Simulation summary

Within GGA-PBE, TaNbWSi6 (space group #3) is found to have a density of states within about 0.2 eV of the Fermi energy of 0.297 states/eV per atom.
Ir11Ni (space group #187) was studied in GFN1-xTB (tight binding), where its mean atomic volume equals 15.2 A^3/atom.
Within PET-OMat-S (machine-learned potential), ZrHfSe4 (space group #123) is found to have a mean atomic volume of 23.8 A^3/atom.
In experiments on unstrained NaNbO3 (Pbcm), the smallest direct gap is 4.45 eV (295 K, spectroscopic ellipsometry). sodium metaniobate (space group #160) (+2.4% biaxial strain in (0001), no Poisson relaxation) was studied in r²SCAN, where its calculated Eg (direct) equals 4.014 eV.
Within GGA-PBE, Li2Cu3F6 (space group #12) is found to have a formation energy per atom of -1.75 eV atom⁻¹.
K2BrI (space group #123) was studied in DFT-LDA, where its lowest zone-center optical phonon frequency (negative if imaginary) equals 51.48 cm^-1.
ZrW4Ti3Si8 (space group #6) (-1.5% [100] uniaxial strain) was studied in r²SCAN (remark: doubtful: the run may have ended in a false, metastable or unconverged electronic or spin state), where its magnetization M equals 0.00 μB/atom.
In the lab, CsCl (Pm-3m) shows a band gap of 8.3 eV (CsCl type, mostly low-temperature values). alpha-caesium chloride (space group #221) was studied in GW (G₀W₀@LDA), where its calculated band gap equals 7.46 eV.